{"formula": "LaSnPb₂", "sg": "P4/mmm", "xc": "GGA-PBEsol", "bulk modulus [GPa]": 58}
{"formula": "hexagonal tantalum diboride", "xc": "revTPSS", "density of states within about 0.4 eV of the Fermi level [states/eV per atom]": 0.319}
{"formula": "CaAg₃", "sg": "Pm3̄m", "xc": "r²SCAN", "remark": "doubtful: it includes the strain energy of another functional's geometry", "energy of formation [eV/atom]": -0.10}
{"formula": "MoP", "sg": "P-6m2", "case": "+0.8% uniaxial strain along [0001]", "xc": "PW91", "volume [Å³/atom]": 14.7, "observed": "unstrained MoP (P-6m2): volume = 14.35 Å³/atom (diffraction)"}